DFT results

GGA-PBE predicts that B4Re (space group Immm, #71) (+0.75% biaxial strain parallel to (010)) has a D(E) averaged from about 0.2 eV below to about 0.2 eV above EF of 0.213 states/eV per atom, a ΔE vs. the undeformed cell of 1.898 meV atom⁻¹ and a ⟨σ∥⟩ (tension positive) of 5.233 GPa.
mBJ predicts that AgCrSSe (space group R3m, #160) (lattice fixed to that of NaCrSSe) has a maximum site-projected spin moment of 2.853 μB.
GGA-PBEsol predicts that Al3Sb (space group I4/mmm) (remark: doubtful: differences from other cells or methods may come from unequal k-meshes, smearings or other settings; without LO-TO splitting) has a highest optical phonon frequency at Γ of 218 cm-1.
r2SCAN+rVV10 predicts that AsBGaP (space group R3m, #160) (+1.5% uniaxial strain parallel to [1-100]) has a cell length a of 3.647 Å, a lattice constant c of 17.85 Å, a ρ of 4.558 g/cm3, an average nearest-neighbor distance of 2.095 Å, a minimum distance from As to its nearest neighbors of 2.191 Å and a longest As bond length in the first coordination shell of 2.431 Å.
rSCAN gives Sn2GeSiO8 (space group Cmmm) (-3% uniaxial strain along [010]) a theoretical min. direct gap of 2.299 eV.
PW91 gives CeMg2Si2-type As2BaPd2 an atomic volume of 23 A^3/atom.
AM05 gives MnP-type WP (space group Pnma) a D(E) averaged from about 0.2 eV below to about 0.2 eV above EF of 0.397 states/eV per atom.
MACE-MPA-0 (machine-learned potential) predicts that RuO2 (space group Fm-3m) has an energy difference ΔE with respect to the Pa-3 phase of 203.1 meV atom⁻¹.
GGA-PBE predicts that Mg3STe2 (space group P3m1, #156) has a theoretical band gap of 1.7 eV.
GGA-PBEsol predicts that wurtzite AlN (space group P63mc) (-1.2% uniaxial strain along [0001]) (remark: without LO-TO splitting) has a highest optical phonon frequency at Γ of 723 cm-1. In the lab, AlN (F-43m) shows a highest zone-centre phonon of 646 cm⁻¹ (film, infrared spectroscopic ellipsometry).
PBEsol+D3 gives ordered Cd0.5Zn0.5Te (space group R3m, #160) an elastic stiffness c33 of 85.44 GPa, an elastic stiffness c44 of 15.68 GPa, an isotropic Poisson ratio (VRH) of 0.352, a longitudinal wave velocity of the polycrystalline aggregate of 3.567 km/s, a shear sound speed (polycrystalline) of 1.704 km/s and a Debye characteristic temperature from elastic data of 182.3 K.
MACE-MPA-0 (machine-learned potential) predicts that AlCGaO (space group P3m1, #156) (+3.6% uniaxial strain parallel to [0001]) (remark: doubtful: it relaxed to a cell whose proportions differ from the given one's by over 8%) has a ΔE vs. the undeformed cell of 1.843 meV atom⁻¹ and a σ (uniaxial, tension positive) of 0.881 GPa.
GGA-PBEsol predicts that SZn (space group P6_3/mmc, #194) has a formation energy per atom of -0.5 eV/atom. Experimentally, SZn (F-43m) has a formation enthalpy of -206 kJ/mol, or -1.07 eV/atom (298 K, thermochemical tables).
GGA-PBE predicts that CoFe6 (space group C2/m, #12) (-1% uniaxial strain parallel to [001]) has an atomic volume of 11 A^3/atom.
GGA-PBE gives Ge2HfO8Ti (space group I-4m2, #119) (lattice fixed to that of HfZrGe2O8) an average nearest-neighbor distance of 1.851 Å and a Ti-site bond length averaged over the 8 nearest neighbours of 2.188 Å.
GGA-PBEsol gives Ga2NP (space group R3m, #160) (uniaxial strain ∥ [0001]: -2.4%, transverse dimensions constant) a theoretical band gap of 0.0 eV.